DFT results

## Ta2W3Nb2 [R-3m]
r2SCAN results
elastic constant C33: 293.8 GPa
elastic constant C44: 73.30 GPa
Poisson's ratio (Hill average): 0.384
longitudinal speed of sound in a polycrystal: 4.559 km/s
transverse speed of sound in a polycrystal: 1.977 km/s
elastic Debye temperature: 258.9 K

## aluminum selenide (Al2Se3) [I4_1md]
PET-OMAD-S (machine-learned potential) results
volume: 27 Å³ per atom
experiment: Al2Se3 (Cc): volume 24.63 Å³/atom (diffraction)